LaY3Zn3Ga [R-3m], R-3m order with 50% unlike pairs by BEEF-vdW => DOS within ~0.4 eV of E_F 0.873 states/eV per atom
Sc2Al3SiGe [P-1, No. 2], P-1-type order, 0% pairs of dissimilar atoms by DFT-HSE06 => DOS within ~0.4 eV of E_F 0.249 states/eV per atom
TiMo3S6Te2 [P3m1, No. 156], keeping the ZrMo3S6Te2 lattice by optB86b-vdW => DOS within ~0.4 eV of E_F 0.247 states/eV per atom
Pt7Ge3Si [P-6m2, No. 187] by OFR2 => DOS within ~0.4 eV of E_F 0.359 states/eV per atom
Hf4NbS8Te2 [P3m1], +2% uniaxial strain along [11-20], other dimensions held by SOGGA => DOS within ~0.4 eV of E_F 0.307 states/eV per atom
manganese mononitride (MnN) [I4/mmm, No. 139], +2% biaxial (100) strain at constant perpendicular cell length by DFT-PBEsol => DOS within ~0.4 eV of E_F 0.486 states/eV per atom, largest single-site spin moment (m_max) 2.907 μB, E_strain 11.03 meV/atom, direction-averaged in-plane stress σ_ip (positive for tension) 10.15 GPa [experimental value: unstrained MnN (theta-MnN, tetragonally distorted NaCl type, I4/mmm): ordered moment = 3.3 μB (for Mn, 300 K, neutron powder diffraction)]
Mn2Ni3Ge [P63/mmc] by DFT-r2SCAN => DOS within ~0.4 eV of E_F 0.484 states/eV per atom, DOS spin polarization near E_F -9.04 %, VRH shear modulus G 76.46 GPa, polycrystalline Young's modulus (Hill) 197.6 GPa, elastic tensor component C11 272.5 GPa, elastic tensor component C12 87.20 GPa
Pd4Ni4Si3Ge [I4mm, No. 107] by optB88-vdW => DOS within ~0.4 eV of E_F 0.194 states/eV per atom
SiN2O7 [P63/m, No. 176] by DFT-PBEsol => DOS within ~0.4 eV of E_F 0.574 states/eV per atom
L12 FePd3, (111)-layered antiferromagnetic order by DFT-r2SCAN => DOS within ~0.4 eV of E_F 0.899 states/eV per atom, largest single-site spin moment (m_max) 3.575 μB, E − E_FM (reference started ferromagnetic) 176.9 meV per Fe atom [experimental value: FePd3 (ordered AuCu3 type, Pm-3m): ordered moment = 2.73 μB (for Fe)]
SrBi4O6Br2 [I4/mmm, No. 139] by AM05 => DOS within ~0.4 eV of E_F 0.163 states/eV per atom
Pt7Ge2Si2 [P3m1, No. 156], keeping the Ir7Ge2Si2 lattice by vdW-DF-cx => DOS within ~0.4 eV of E_F 0.333 states/eV per atom
CuAu-I-type PtMn, +1% (100) biaxial strain by AM05 (remark: doubtful: the run may have ended in a false, metastable or unconverged electronic or spin state) => DOS within ~0.4 eV of E_F 0.626 states/eV per atom
TaPt3Se8 [C2/m, No. 12], -1.6% uniaxial strain parallel to [001] by DFT (LDA) => DOS within ~0.4 eV of E_F 0.299 states/eV per atom
Ag3Te6BrCl2 [P1, No. 1] by DFT-r2SCAN => DOS within ~0.4 eV of E_F 0.229 states/eV per atom
FeTi2S4 [F-43m, No. 216], +3% (111) biaxial strain by DFT (LDA) => DOS within ~0.4 eV of E_F 0.971 states/eV per atom, largest single-site spin moment (m_max) 2.498 μB
NaLaNiCuAs2 [P-6m2, No. 187], +0.8% (0001) biaxial strain by r2SCAN+SOC => DOS within ~0.4 eV of E_F 0.525 states/eV per atom
TaW3Se8 [P-6m2, No. 187], +1.6% (0001) biaxial strain by DFT-r2SCAN => DOS within ~0.4 eV of E_F 0.199 states/eV per atom
Nb5CoRu5Pt [Imm2, No. 44] by DFT-r2SCAN => DOS within ~0.4 eV of E_F 0.856 states/eV per atom
GdMoO4 [I41/amd, No. 141] by PBEsol+U => DOS within ~0.4 eV of E_F 0.512 states/eV per atom, DOS spin polarization near E_F 61.17 %, largest single-site spin moment (m_max) 6.885 μB
Mn3FeCo2Ni6 [Pmm2, No. 25] by DFT-HSE06 => DOS within ~0.4 eV of E_F 0.352 states/eV per atom, DOS spin polarization near E_F -49.08 %, largest single-site spin moment (m_max) 3.740 μB
Ca2LuNi7P3 [I-4m2, No. 119] by DFT-HSE06 => DOS within ~0.4 eV of E_F 0.314 states/eV per atom
TaTiAl10 [R-3, No. 148] by DFT-PBEsol => DOS within ~0.4 eV of E_F 0.452 states/eV per atom
Ti3TaC3 [Cmcm, No. 63], -1.6% (010) biaxial strain by r2SCAN+SOC => DOS within ~0.4 eV of E_F 0.329 states/eV per atom
FeCoNi6B4 [Amm2, No. 38], pressure: 12 GPa by optB88-vdW => DOS within ~0.4 eV of E_F 0.736 states/eV per atom, DOS spin polarization near E_F -15.72 %, largest single-site spin moment (m_max) 1.830 μB
NbTa5Mo6 [Immm] by DFT-HSE06 => DOS within ~0.4 eV of E_F 0.641 states/eV per atom
Mn3AuN [P-4m2, No. 115] by OFR2 => DOS within ~0.4 eV of E_F 0.625 states/eV per atom, largest single-site spin moment (m_max) 3.562 μB
sigma-Ta2Al, +1.2% (001) biaxial strain by DFT-PBEsol => DOS within ~0.4 eV of E_F 0.641 states/eV per atom, E_strain 5.440 meV/atom, direction-averaged in-plane stress σ_ip (positive for tension) 4.290 GPa
MgZr2Pt9 [P4/mmm], -1% biaxial strain in the (110) plane by DFT-HSE06 => DOS within ~0.4 eV of E_F 0.413 states/eV per atom, E_strain 4.012 meV/atom, direction-averaged in-plane stress σ_ip (positive for tension) -4.075 GPa
Co4Pt [I4/m, No. 87], ferromagnetic alignment by PBEsol+SOC => DOS within ~0.4 eV of E_F 1.197 states/eV per atom, largest single-site spin moment (m_max) 1.627 μB, largest absolute orbital contribution to an atom's magnetic moment 0.067 μB
Sn7Si2C3 [P3m1, No. 156], pressure: 4 GPa by DFT-r2SCAN => DOS within ~0.4 eV of E_F 0.350 states/eV per atom
Sb3InTe6 [R3m, No. 160] by rev-vdW-DF2 => DOS within ~0.4 eV of E_F 0.219 states/eV per atom